Calculated properties

| Crystal | Symmetry | experimental value | Method | Incompressibility [GPa] |
|---|---|---|---|---|
| SrCaCuSF3 | P4/nmm | - | r²SCAN | 78 |
| monoclinic Al13 Cu12 F1 O27 Si1 | Pm | - | r2SCAN+U+rVV10 | 136 |
| monoclinic Ca1 Li1 Lu1 Mg3 N4 | Pc | - | r²SCAN | 117 |
| trigonal Au2Ti7N6 (gold titanium nitride) | P-3m1 | - | PBEsol | 243 |
| AgCuO2 | C2/m | bulk modulus = 118.2 GPa (high-pressure X-ray powder diffraction to 36 GPa) | r²SCAN | 80 |
| hexagonal Mo1 S2 Se2 W1 | P-6m2 | - | r2SCAN+rVV10 | 52 |
| tetragonal SnF4 (tin fluoride) | I4/mmm | - | r2SCAN+rVV10 | 63 |
| rhombohedral MgTi2O3 (magnesium titanium oxide) | R-3m | - | r²SCAN | 223 |
| monoclinic As1 Mo4 Se23 Ta8 | Cm | - | r2SCAN+rVV10 | 49 |
| orthorhombic Hf1 I1 N1 | Pmmn | - | r²SCAN | 32 |
| KNa2Ba2H5Br2 | I4/mmm | - | r²SCAN | 24 |
| orthorhombic intermetallic YMg2Pd3 | Cmmm | - | r²SCAN | 97 |
| trigonal Ca2 Ge1 Mg1 S4 | P3m1 | - | r²SCAN | 57 |
| Gd3Bi5O12 | I-43m | - | r²SCAN | 66 |
| Han blue (BaCuSi4O10) | - | - | r2SCAN+U | 93 |
| monoclinic Al1 Be2 Sb1 Te2 | Cc | - | r2SCAN+rVV10 | 57 |